Computed values

WTiV2O8 (space group Cmmm); r2SCAN; net spin moment: 0.32 μB per atom
hcp Co (space group P6₃/mmc); AM05; DOS within ~0.2 eV of EF: 0.851 states/eV per atom; Fermi-surface average of vF: 3.480 10⁵ m/s; near-EF spin polarization: -61.77 %; highest spin moment of any atom: 1.544 Bohr magnetons [lab value: ordered moment 1.71 μB (powder, for Co)]
cubic PtAg₄ (space group Im3̄m); revTPSS; DOS within ~0.2 eV of EF: 0.258 states/eV per atom
layered LiCrO₂; PBE (remark: not the ground state); theoretical E_gap: 1.43 eV
rhombohedral Lu₄Ti₃O₁₂ (space group R3̄), -1% (0001) biaxial strain; r2SCAN; electron band mass: 1.54 mₑ
Co2ZrSi6 (space group I4/mmm); PBE; mass per unit volume: 4.686 g cm⁻³; mean nearest-neighbor separation: 2.375 Å; a: 3.671 Å; c-axis lattice parameter: 19.86 Å; average nearest-neighbor distance at the 8-coordinate Zr site: 2.809 Å
hexagonal InS (space group P6₃/mmc), NiAs-type input structure; rev-vdW-DF2 (remark: doubtful: it includes the strain energy of another functional's geometry); formation energy: -0.49 eV atom⁻¹ [lab value: InS (Pnnm): formation enthalpy -138 kJ/mol]
triclinic ordered Sn₀.₅Ge₀.₂₅Si₀.₂₅O₂ (space group P1); PBE (remark: doubtful: it includes the strain energy of another functional's geometry); formation energy: -1.78 eV atom⁻¹
ZrSSe (space group C2/m), -0.75% uniaxial strain along [010]; GFN1-xTB (tight binding) (remark: doubtful: it relaxed to a cell whose proportions differ from the given one's by over 8%); atomic volume: 23.0 A^3/atom
monoclinic Si₅C₃ (space group Cm); r2SCAN; theoretical E_gap: 0.00 eV
rhombohedral ordered W₀.₈Mo₀.₂ (space group R3̄m), -1% (0001) biaxial strain; EAM (force field); softest optical mode frequency at q = 0 (negative if unstable): 144.5 cm^-1
monoclinic InGaScAlO₆ (space group Cm), -0.75% (001) biaxial strain; PBE; electron band mass: 0.34 mₑ
trigonal LaBiAl₂O₆ (space group P3̄m1); PBEsol; mass per unit volume: 6.310 g cm⁻³; mean nearest-neighbor separation: 1.962 Å; a: 3.615 Å; c-axis lattice parameter: 11.57 Å; average nearest-neighbor distance at the 6-coordinate Bi site: 2.363 Å
ZnSn3O4 (space group P4mm); HSE06@PBE; theoretical E_gap: 1.58 eV
trigonal Ga₃NPAs (space group P3m1); PET-MAD-S 1.6 (machine-learned potential); C44: 46.42 GPa; νH: 0.274; estimated Vickers hardness (empirical correlation): 7.437 GPa; longitudinal wave velocity of the polycrystalline aggregate: 5.582 km/s; polycrystalline transverse sound velocity: 3.115 km/s; Debye temperature from elastic constants: 394.4 K
orthorhombic ordered Ge₀.₅Si₀.₅O₂ (space group Cmmm), +1% biaxial (100) strain at constant perpendicular cell length; PBE; mean nearest-neighbor separation: 1.833 Å; shortest O nearest-neighbour distance: 1.824 Å; maximum distance from O to its first-shell neighbors: 1.979 Å
trigonal Cu₂InScO₄ (space group P3̄m1), lattice parameters set to Cu₂InAlO₄ values; HSEsol; theoretical Eg^dir: 3.439 eV
orthorhombic BaSi (space group Cmcm); PBEsol; formation energy: -0.50 eV atom⁻¹ [lab value: formation enthalpy -100 kJ/mol (give or take 0.03, by Knudsen effusion)]
In4Al4P4Sb3As (space group R3m), +1% biaxial strain in the (0001) plane, other dimensions held; PET-MAD-S 1.6 (machine-learned potential) (remark: without LO-TO splitting); highest optical phonon frequency at Γ: 407 cm^-1
trigonal SrCdZnAs₂ (space group P3m1), +1% (0001) biaxial strain; PBEsol; E_strain: 1.676 meV atom⁻¹; average in-plane stress (tensile positive): 1.116 GPa
trigonal ordered Mg₀.₂₅Cd₀.₅Zn₀.₂₅O (space group P3m1), +1.2% (101̄0) biaxial strain; SevenNet-l3i5 (machine-learned potential); atomic volume: 14.8 A^3/atom
hexagonal NaC₁₂ (space group P6/mmm); LDA; theoretical E_gap: 0.00 eV
trigonal ZrTe₂O₈ (space group P3̄m1); r2SCAN (remark: doubtful: it includes the strain energy of another functional's geometry); formation energy: -1.58 eV atom⁻¹
trigonal ordered In₀.₇₅Ga₀.₁₂₅Al₀.₁₂₅N (space group P3m1), uniaxial strain ε = -1.5% along [0001]; PBEsol; a: 6.894 Å; c-axis lattice parameter: 5.485 Å; mass per unit volume: 6.602 g cm⁻³; mean nearest-neighbor separation: 2.000 Å; shortest In nearest-neighbour distance: 2.121 Å; maximum distance from In to its first-shell neighbors: 2.166 Å